Computed values

Ba2MnO6U (Fm-3m, cubic) by optB88-vdW+U → total magnetic moment per atom 0.50 μB/atom
Cd5MgTe6 (Cm, monoclinic), (010) slab, t_film = 20.6 Å by vdW-DF2 → electron affinity χ 4.59 eV
ilmenite-type O3SnZn (R-3, rhombohedral), Ag_{Sn}, 1 out of 8 by r2SCAN0 (remark: doubtful) → calculated widest band gap in the vicinity of the Fermi level 1.379 eV [measured: undoped O3SnZn (R-3): band gap 3.7 eV (powder, optical absorption)]
Pd4PtRh, slab cut parallel to the (001) plane, roughly 13 angstroms thick, using the ordered phase's crystallographic axes by DFT (PBEsol) → work function 5.01 eV
HfPt2S10Ta2 (P-1, triclinic), neutral Pt_{i}, 30-atom supercell by vdW-DF2 → D(E) averaged from about 0.4 eV below to about 0.4 eV above E_F 0.316 states/eV per atom
GaHRbSb (P3m1, trigonal), Bi_{Sb}, 1 out of 9 by DFT-LDA → calculated widest band gap in the vicinity of the Fermi level 0.424 eV, calculated gap between the highest occupied and lowest unoccupied levels 0.424 eV
6H-Ba3CaO9Ru2 by HISS (remark: not the ground state) → calculated widest band gap in the vicinity of the Fermi level 1.857 eV, calculated gap between the highest occupied and lowest unoccupied levels 1.857 eV, largest local magnetic moment (spin contribution) 1.232 μB
Ga5IrSc3 (P-62m, hexagonal), (10-10) slab, t_film = 22.8 Å by r2SCAN+SOC (remark: doubtful: it includes the strain energy of another functional's geometry) → surface energy per unit area 1.61 J/m2
CdSb2 (I4_122, tetragonal), neutral Cd_{i}, 24-atom supercell by hybrid DFT (HSE06) → calculated widest band gap in the vicinity of the Fermi level 0.256 eV, calculated gap between the highest occupied and lowest unoccupied levels 0.000 eV
Cs2In3 (I4/mmm, tetragonal) by PET-OMat-S (machine-learned potential) → cell volume per atom 44.1 A^3/atom [measured: Cs2In3 (I-4m2): volume 39.42 Å³/atom (diffraction)]
ordered ZrTe1.5Se0.5 (Cm, monoclinic) by DFT (r2SCAN) → cell volume per atom 26.0 A^3/atom
Al3Co2 (P-3m1, trigonal) by EAM (force field) → cell volume per atom 15.5 A^3/atom
FeNiSn2V2 (I-42d, tetragonal), neutral Va_{Ni}, 24-atom supercell by DFT (PBEsol) → average displacement of first-nearest-neighbor atoms away from the defect site -0.060 Å, largest displacement magnitude among host-lattice atoms 0.292 Å
MgBeZnTe3 (P3m1), (11-20) surface, 4.2 Å film by DFT (PBEsol) → electron affinity χ 3.58 eV
TaIrSi (Pnma), Mo substituting for Ta, 1 in 8 by PBEsol+DMFT → largest screened d-shell local moment in the paramagnetic phase 0.275 μB, largest instantaneous d-shell moment m_inst 1.786 μB
Li4NpO5 (I4/m, tetragonal) by DFT (r2SCAN) → total magnetic moment per atom 0.10 μB/atom